Simulation summary

Calculations on Ca₃FeN₃ in Cmcm with r²SCAN yield a maximum local spin moment of 2.284 μB.
With HSE12, we obtain for In substituting for Zn in a sheet of SnZnS2 (1 in 8) a theoretical energy of the lowest unoccupied state relative to the highest occupied state of 1.051 eV, a net spin magnetic moment per cell of 1 μB and a maximum local spin moment of 0.147 μB.
With r2SCAN+rVV10, we obtain for Pb4SnS5 in C2/m a theoretical band gap E_g of 0.3 eV. Experimentally, Pb0.8Sn0.2S (alloy, Pnma) has a band gap of 1.22 eV (295 K, diffuse reflectance).
Calculations on bct elemental tin(001) surface in I4/mmm (slab thickness = 11.8 Å) with HSE06 (remark: doubtful: it includes the strain energy of another functional's geometry) yield a surface energy of 0.3 J/m2. Experimentally, Sn (I41/amd) has a mean surface energy of 0.673 J/m² (at melting point, in vacuum, zero creep).
Calculations on the (110) surface of BaHfWN4 in P21/m (7.9 Å film) with LDA (remark: doubtful: it includes the strain energy of another functional's geometry) yield a surface energy of 0.9 J/m2.
With LDA, we obtain for Ga-site In in a sheet of GaBNP (substituted fraction x = 1/8) a VBM depth below vacuum of 5.8 eV.
With r²SCAN, we obtain for CdGa₂SiAs₄ in I4̄2m a single-crystal elastic constant C33 of 104.5 GPa, a single-crystal elastic constant C44 of 53.49 GPa, a Poisson's ratio from the Hill-averaged bulk and shear moduli of 0.256, an isotropic aggregate V_P of 4.925 km/s, a polycrystalline shear wave velocity of 2.822 km/s and an elastic Debye temperature θ_D of 326.4 K.
Calculations on W₃B₂(101) surface in P4/mbm (slab thickness = 5.6 Å) with PBEsol yield a work function Φ of 4.3 eV.